PdZrSc2 (P4/mmm, #123) by DFT (PBEsol) => formation energy -0.44 eV/atom
NbTiCAs (P-6m2, #187), P at the As position (PAs) (next to 6 Ti), 1 of 8 replaced by DFT (PBEsol) => substitution energy -0.41 eV
ordered Sb2S1.5Se1.5 (Pmc21, #26), nanosheet, 1-layer slab by DFT-LDA (remark: doubtful) => ionization potential 5.63 eV
CrSnO4 (I-4m2), (100) surface, 7.6 Å film by PBEsol+DMFT => largest lasting moment of a d shell in the paramagnet 1.998 μB, largest instantaneous moment of a d shell 2.364 μB, mass enhancement of the quasiparticles 3.722
CaMg2Rh (Pnma), neutral Rh vacancy, 32-atom cell, from the pure elements by SCAN+rVV10 (remark: doubtful: it includes the strain energy of another functional's geometry) => formation energy 1.92 eV
Zn3Cu3Au2 (Pmmm, #47), neutral C in an interstitial position (C_i), supercell size: 32 atoms, reference: pure elements by N12 (remark: doubtful: it includes the strain energy of another functional's geometry) => formation energy 2.90 eV
chalcopyrite copper indium selenide by r2SCAN meta-GGA => elastic constant C44 33.35 GPa, Poisson's ratio (Hill average) 0.331, longitudinal speed of sound in a polycrystal 4.038 km/s, transverse speed of sound in a polycrystal 2.029 km/s, elastic Debye temperature 233.1 K [expt.: Poisson's ratio 0.35 (polycrystal, 295 K, from pulse-echo speeds of sound), longitudinal speed of sound 3.77 km/s (diamond-like, literature experiment), transverse speed of sound 2.1 km/s (diamond-like, literature experiment), Debye temperature 218 K (chalcopyrite)]
D019 Fe3Ga (P63/mmc), Ni substituting for Fe, 1 in 18 by HSE06 hybrid DFT (remark: doubtful: it includes the strain energy of another functional's geometry) => substitution energy -0.40 eV